First-principles data

With r2SCAN, we obtain for CoCuAl (I4mm) (-2.4% uniaxial strain along [110]) an average DOS within approximately ±0.2 eV of the Fermi level of 0.456 states/eV per atom, an average electron speed at the Fermi level of 4.173 10⁵ m/s, a directionally averaged bare plasma frequency of 4.632 eV, a ⟨ρλ⟩ (orientational average) of 11.27 10⁻¹⁶ Ω m², an E(ε) − E(0) of 4.486 meV atom⁻¹ and a uniaxial stress (tension positive) of -5.107 GPa.
Calculations on BaWSe4 (I41/amd) (-1% biaxial strain in the (001) plane) with r2SCAN (remark: without LO-TO splitting) yield a maximum zone-center phonon frequency (no LO-TO splitting) of 322 1/cm.
Calculations on KZn2BS3Cl2 (R32) with r2SCAN yield a CBM effective mass of 1.91 m0.
Calculations on K2CdTiO4 (I-4) with vdW-DF3-opt2 yield a CBM effective mass of 0.70 m0.
With r2SCAN, we obtain for Rb3CuI2 (Immm) (+1.5% biaxial strain in the (001) plane, other dimensions held) a calculated Eg (direct) of 2.622 eV.
With HSE06, we obtain for NaS (R3m) a calculated energy band gap of 2.26 eV.
With TPSS, we obtain for In3GaP2Sb2 (R3m) (+3.6% biaxial strain in the (0001) plane) an average DOS within approximately ±0.2 eV of the Fermi level of 0.043 states/eV per atom.
With r2SCAN+D4, we obtain for Ga5AlN6 (P3m1) a mean atomic volume of 11.1 A^3/atom.
Calculations on K2HfF4Br2 (C2/m) with r2SCAN yield a frequency of the highest optical mode at Γ in the computed cell of 592.1 1/cm.
With PET-OMAD-S+D3(BJ) (machine-learned potential), we obtain for ZrAs2O6F2 (P-3m1) a mean atomic volume of 15.2 A^3/atom.
With rev-vdW-DF2, we obtain for orthorhombic SiSe2 (Ibam) (remark: without LO-TO splitting) a maximum zone-center phonon frequency (no LO-TO splitting) of 484 1/cm. Experiment gives it a highest zone-centre phonon of 515 cm⁻¹ (bulk chain structure of edge-sharing tetrahedra, Raman).
With HISS, we obtain for hexagonal FeGe a net magnetic moment μ of 1.35 Bohr magnetons per atom. In the lab, FeGe (B20, P213) shows a saturation moment per atom of 0.5 μB (bulk, field-saturated helimagnet).
With PBEsol, we obtain for MnCoF6 (R-3) (remark: not the ground state) a mean atomic volume of 12.1 A^3/atom.
With r2SCAN, we obtain for CsRb2KH4 (P4/mmm) (-4.5% biaxial strain in the (001) plane) a lowest optical-branch frequency at the BZ center (negative for an imaginary mode) of 14.54 1/cm.
With SevenNet-l3i5 (machine-learned potential), we obtain for LiAg4Br5 (I4/m) a bulk modulus B of 37 GPa.
Calculations on SiGe7 (P-4m2) (-2% uniaxial strain along [110]) with PBEsol (remark: without LO-TO splitting) yield a maximum zone-center phonon frequency (no LO-TO splitting) of 388 1/cm.